Computed values

[r2SCAN meta-GGA] RaMn2Bi2 (Pnma): cell volume per atom = 32.0 Å³ per atom
[r2SCAN meta-GGA] W2FeSi2 (Immm): enthalpy of formation = -0.08 eV/atom
[r2SCAN meta-GGA] Lu2Ni14As3 (No. 155): cell volume per atom = 12.5 Å³ per atom
[r²SCAN+U] MnCrF7 (No. 74): calculated min. direct gap = 2.00 eV
[r²SCAN+U] Li5Ni2F12 (P312): magnetic moment = 0.16 Bohr magnetons per atom
[PET-MAD scaled to r²SCAN, in a cluster expansion on structures that the potential relaxed and DFT didn't] ThMgZn2 (Fm-3m), pair: Mg Zn: DFT-scaled disordering temperature from a machine-learning potential's cluster expansion = 3333 K, proportion of anti-site defects at 1000 K (MLIP-based CE, DFT-scaled) = 0.7 %, ordering energy from an MLIP-based cluster expansion, scaled to DFT = 138 meV atom⁻¹
[HSE06 hybrid DFT] Rb4MgI6 (No. 229): calculated min. direct gap = 4.55 eV
[DFT (PBE)] Hf2WRe3 (No. 194): magnetic moment = 0.00 Bohr magnetons per atom
[DFT (PBE)] RbAuI3 (No. 12): density = 4.94 g/cm³, energy relative to competing phases = -11 meV atom⁻¹, E_coh = 2.24 eV/atom
[r²SCAN+rVV10] LiPbBr3 (No. 63): cell volume per atom = 26.0 Å³ per atom
[r²SCAN+rVV10] (H3O)BPO4(OH)·3H2O (P1): magnetic moment = 0.00 Bohr magnetons per atom
[r2SCAN meta-GGA] lithium hypomanganate (No. 31): density = 2.81 g/cm³, energy relative to competing phases = 2 meV atom⁻¹, E_coh = 4.49 eV/atom
[r²SCAN+rVV10] Cs3Cr4O12 (No. 146): enthalpy of formation = -2.05 eV/atom
[DFT (PBE)] BaZn2Ge4 (No. 139): magnetic moment = 0.00 Bohr magnetons per atom
[r2SCAN meta-GGA] cubic cesium trichlorostannate (No. 221): ε∞ (r2SCAN) = 5.19
[HSE06 hybrid DFT] Th2AsON (No. 119): cell volume per atom = 19.4 Å³ per atom
[r2SCAN meta-GGA] Ag2Cu2O5 (No. 84): cell volume per atom = 12.8 Å³ per atom
[r²SCAN+U] LiVF6 (No. 148): magnetic moment = 0.00 Bohr magnetons per atom
[a fit to the RPA's screening (on r²SCAN's bands)] K2AgP (No. 63): inverse screening length = 1.16 Å⁻¹
[r²SCAN+rVV10] ferrous oxide (No. 62): enthalpy of formation = -1.29 eV/atom [experiment: FeO (Fm-3m): formation enthalpy = -272 kJ/mol, or -1.41 eV/atom (powder, tabulated thermochemical value)]
[r2SCAN meta-GGA] Ti2CH2 (No. 164): cell volume per atom = 8.3 Å³ per atom
[r2SCAN meta-GGA] sodium aluminum tetrafluoride (No. 63): shear modulus of elasticity = 44.7 GPa, modulus of elasticity in tension = 112 GPa
[r2SCAN meta-GGA] MgCuP (No. 62): ε∞ (r2SCAN) = 13.24
[r2SCAN meta-GGA] Pb3Sb4O13 (No. 160): density = 7.59 g/cm³, energy relative to competing phases = 9 meV atom⁻¹, E_coh = 4.30 eV/atom